First-principles data

Bi2 S3 (Pnma), -1% uniaxial strain along [010] | PBE+D3(BJ) | calculated smallest direct gap 1.285 eV; vs experiment: Bi2 S3 (Pnma): smallest direct gap 1.7 eV (electrodeposited film)
Te1 Zn1, -1.5% uniaxial strain along [110] | DFT-PBE | V/N 29.3 A^3/atom; vs experiment: unstrained Te1 Zn1 (F-43m): volume 28.08 Å³/atom (diffraction)
MnP-type WP (Pnma), -0.5% uniaxial strain along [100] | DFT-PBE | distance from tungsten to the furthest atom in its first coordination sphere 2.560 angstrom | average transverse strain 0.143 %
Ba1 O6 Sr1 Ti2 (Pm), -1.2% biaxial strain in the (001) plane | rigid-ion Morse (force field) (remark: doubtful) | V/N 12.3 A^3/atom
LaNbO4 (P-4m2) | DFT-r2SCAN (remark: doubtful) | directionally averaged hole effective mass (harmonic mean) 5.277 m_0
Bi1 In2 Sb1 Te6, 2D form, +1% uniaxial strain along a shortest lattice vector | DFT-PBE | a 4.380 angstrom | length of lattice vector b 7.440 angstrom | mean NN distance 2.998 angstrom | separation of the outermost nuclei along the surface normal 7.284 angstrom | minimum first-shell coordination distance d_min of Sb 2.951 angstrom | distance from antimony to the furthest atom in its first coordination sphere 3.266 angstrom
S1 Sb2 Se1 Te1, 2D form, +1.5% biaxial strain in its plane | MACE-MPA-0 (machine-learned potential) (remark: without LO-TO splitting) | highest phonon wavenumber at q = 0 (without LO–TO splitting) 214 cm-1
o-HfO2 (Pca2_1) | DFT-PBE (remark: doubtful: it includes the strain energy of another functional's geometry) | heat of formation -3.59 eV atom⁻¹; vs experiment: HfO2 (phase not stated): formation enthalpy -1147.7 kJ/mol